DFT results

formula & space group & system & expt. & functional & remark & result \\
\hline
RuWV$_4$ & Cmmm & (100) surface, 10.5 Å thick film & - & DFT-HSE06 & - & calculated band gap E$_g$ 0.00 eV \\
ScHfP2 & R-3m & (10-10) surface, 4.2 Å film & - & DFT-r2SCAN & - & surface formation energy 1.49 J m-2 \\
SnTe & Pnma & sheet, 1L & SnTe (ferroelectric distorted rock salt, 1 unit cell thick, Fm-3m): band gap 1.5 eV (few layers, film, 0.63 nm, (001) face, 4.7 K, scanning tunneling spectroscopy) & r2SCAN+rVV10 & - & calculated smallest direct gap 0.956 eV \\
Au$_2$NaKCs$_2$As$_2$ & Pm & - & - & DFT-HSE06 & - & cell volume per atom 34.3 Å³ per atom \\
Hf2Au3Cu & P4mm & - & - & DFT-r2SCAN & - & unit-cell edge length a 3.494 angstrom; unit-cell edge length c 8.634 angstrom; ρ 15.94 g/cm³; mean NN distance 2.794 angstrom; shortest nearest-neighbor distance 2.725 angstrom \\
NiBaSi & P4/nmm & (100) surface, 10.0 Å thick film & - & r2SCAN+rVV10 & doubtful: it includes the strain energy of another functional's geometry & surface formation energy 0.92 J m-2 \\
SnPb$_4$Se$_4$Te & Cm & (010) surface, 8.7 Å thick film & - & BEEF-vdW & - & VBM depth below vacuum 4.73 eV \\
ordered Sn$_{0.5}$Ge$_{0.5}$ & Cm & - & - & DFT (LDA) & - & density of states within about 0.4 eV of the Fermi energy 0.118 states/eV per atom \\
Al$_4$CuPt & C2/m & (100) surface, 6.7 Å thick film & - & DFT-r2SCAN & - & density of states within about 0.2 eV of the Fermi energy 0.547 states/eV per atom \\
YRhPdIn & F-43m & (110) surface, 4.7 Å film & - & DFT-PBEsol & - & work function 3.55 eV \\
InIrGd & P31m & Ni on the Ir site (next to 6 Gd and 3 In), site fraction 1/9 & - & PBEsol+DMFT & - & maximum dynamically screened moment of a d shell in the paramagnetic state 0.062 μB; largest instantaneous d-electron local moment 0.990 μB \\
Pb5SnS6 & C2/m & (010) surface, 6.2 Å film & - & DFT (LDA) & doubtful & work function 4.08 eV \\